Computed values

rhombohedral perovskite lanthanum manganite by r2SCAN -> cell volume per atom 12 Å3/atom [experimental value: volume = 11.80 Å³/atom (diffraction)]
ScPb2SbO6 [P4/mmm], +3.6% biaxial strain in the (100) plane by r2SCAN -> cell volume per atom 14 Å3/atom